DFT results

Calculations on ZrVC2 (space group C2/m) (+0.8% uniaxial strain along [100]) with PBE yield a density of electronic states g(E) within roughly 0.2 eV on either side of the Fermi level of 0.449 states/eV per atom, a ΔE vs. the undeformed cell of 0.634 meV atom⁻¹ and an axial stress under uniaxial loading (tensile positive) of 2.536 GPa.

Calculations on TaMoCo6 (space group P4/mmm) with WC yield a density of electronic states g(E) within roughly 0.2 eV on either side of the Fermi level of 0.985 states/eV per atom and a largest on-site spin moment of 0.000 μB.

Calculations on an isolated sheet of TiVZrS6 with PBE yield a density of electronic states g(E) within roughly 0.2 eV on either side of the Fermi level of 0.469 states/eV per atom, a spin polarisation in the vicinity of the Fermi level of 60.74 % and a largest on-site spin moment of 0.786 μB.

Calculations on Hf2S3Te (space group P3m1) with LDA yield a density of electronic states g(E) within roughly 0.2 eV on either side of the Fermi level of 0.391 states/eV per atom.

Calculations on TaNb3As2N2 (space group Pmm2) with r2SCAN yield a density of electronic states g(E) within roughly 0.2 eV on either side of the Fermi level of 0.135 states/eV per atom.

With r2SCAN, we obtain for W2AuAl5 (space group P4/mmm) (remark: doubtful) a density of electronic states g(E) within roughly 0.2 eV on either side of the Fermi level of 0.159 states/eV per atom.

With SCAN, we obtain for Ta2Nb3N5 (space group P-6m2) (+1.6% biaxial strain in the (0001) plane) (remark: doubtful) a density of electronic states g(E) within roughly 0.2 eV on either side of the Fermi level of 0.062 states/eV per atom.

When CrSb (NiAs type, P63/mmc) at ambient pressure is measured, the ordered moment is 2.8 μB (for Cr, neutron diffraction). With LDA, we obtain for NiAs-type CrSb (space group P63/mmc) (at 5 GPa) a density of electronic states g(E) within roughly 0.2 eV on either side of the Fermi level of 0.709 states/eV per atom, a spin polarisation in the vicinity of the Fermi level of 23.43 % and a largest on-site spin moment of 2.150 μB.

Calculations on cubic Laves phase SrPd2 (space group Fd-3m) with PBEsol yield a density of electronic states g(E) within roughly 0.2 eV on either side of the Fermi level of 0.483 states/eV per atom.

Calculations on NiAg2Cu4 (space group I4mm) (-4.5% biaxial strain in the (001) plane, other dimensions held) with vdW-DF-C09 yield a density of electronic states g(E) within roughly 0.2 eV on either side of the Fermi level of 0.322 states/eV per atom.

Calculations on TiTaC2 (space group R-3m) with LDA yield a density of electronic states g(E) within roughly 0.2 eV on either side of the Fermi level of 0.296 states/eV per atom and a ⟨vF⟩ of 6.715 10⁵ m/s.

Calculations on IrCuAl3 (space group P3m1) (-3.6% biaxial strain in the (10-10) plane) with PBE yield a density of electronic states g(E) within roughly 0.2 eV on either side of the Fermi level of 0.210 states/eV per atom, a ΔE vs. the undeformed cell of 37.92 meV atom⁻¹ and an average in-plane normal stress (+ tensile, − compressive) of -11.03 GPa.

In the lab, unstrained MnPd2Sb (Fm-3m) shows an ordered moment of 4.4 μB (for Mn, magnetic and neutron diffraction study). Calculations on Heusler MnPd2Sb (+1.6% uniaxial strain along [001], other dimensions held) with LDA (VWN) yield a density of electronic states g(E) within roughly 0.2 eV on either side of the Fermi level of 0.447 states/eV per atom, a ⟨vF⟩ of 5.249 10⁵ m/s, a spin polarisation in the vicinity of the Fermi level of -18.20 % and a largest on-site spin moment of 3.913 μB.

With rSCAN, we obtain for hexagonal close-packed Ru a density of electronic states g(E) within roughly 0.2 eV on either side of the Fermi level of 0.783 states/eV per atom and a ⟨vF⟩ of 6.683 10⁵ m/s.

With PBEsol, we obtain for Ca2Cd6SiGe (space group P4mm) (-0.8% uniaxial strain along [001]) (remark: doubtful) a density of electronic states g(E) within roughly 0.2 eV on either side of the Fermi level of 0.342 states/eV per atom and a ΔE vs. the undeformed cell of 0.237 meV atom⁻¹.

With PBE, we obtain for TiW2ZrSi4 (space group Pmm2) a density of electronic states g(E) within roughly 0.2 eV on either side of the Fermi level of 0.459 states/eV per atom.

Measurements on unstrained Fe0.5Ni0.5 (alloy, Fm-3m) find an ordered moment of 2.54 μB (single crystal, for Fe, 300 K, disordered, neutron scattering). With r2SCAN, we obtain for L10 NiFe (-4.5% biaxial strain in the (001) plane) a density of electronic states g(E) within roughly 0.2 eV on either side of the Fermi level of 0.526 states/eV per atom, a ⟨vF⟩ of 5.609 10⁵ m/s, a spin polarisation in the vicinity of the Fermi level of -49.76 %, a largest on-site spin moment of 2.808 μB, a ΔE vs. the undeformed cell of 49.09 meV atom⁻¹ and an average in-plane normal stress (+ tensile, − compressive) of -16.71 GPa.

With r2SCAN+rVV10, we obtain for ZrTiN2 (space group P-6m2) a density of electronic states g(E) within roughly 0.2 eV on either side of the Fermi level of 0.279 states/eV per atom.

Calculations on HfPtSe4 (space group C2/m) with LDA yield a density of electronic states g(E) within roughly 0.2 eV on either side of the Fermi level of 0.191 states/eV per atom.

With r2SCAN, we obtain for Ti3VB4 (space group Pm) (+3% biaxial strain in the (001) plane) a density of electronic states g(E) within roughly 0.2 eV on either side of the Fermi level of 0.504 states/eV per atom.

With LDA, we obtain for WNi2Al (space group Fm-3m) a density of electronic states g(E) within roughly 0.2 eV on either side of the Fermi level of 0.634 states/eV per atom, a ⟨vF⟩ of 4.116 10⁵ m/s, a G_VRH of 55.88 GPa, an isotropic Young's modulus in the Voigt–Reuss–Hill (VRH) scheme of 155.9 GPa, a stiffness matrix element C11 of 269.8 GPa and a stiffness matrix element C12 of 236.2 GPa.

Calculations on Pd3Li (space group Pm-3m) with revPBE yield a density of electronic states g(E) within roughly 0.2 eV on either side of the Fermi level of 1.049 states/eV per atom and a ⟨vF⟩ of 3.010 10⁵ m/s.

Calculations on VNbC2 (space group P-6m2) with PBE yield a density of electronic states g(E) within roughly 0.2 eV on either side of the Fermi level of 0.534 states/eV per atom and a ⟨vF⟩ of 4.000 10⁵ m/s.

Calculations on CuO (space group P63mc) with vdW-DF-C09 yield a density of electronic states g(E) within roughly 0.2 eV on either side of the Fermi level of 1.092 states/eV per atom and a ⟨vF⟩ of 2.461 10⁵ m/s.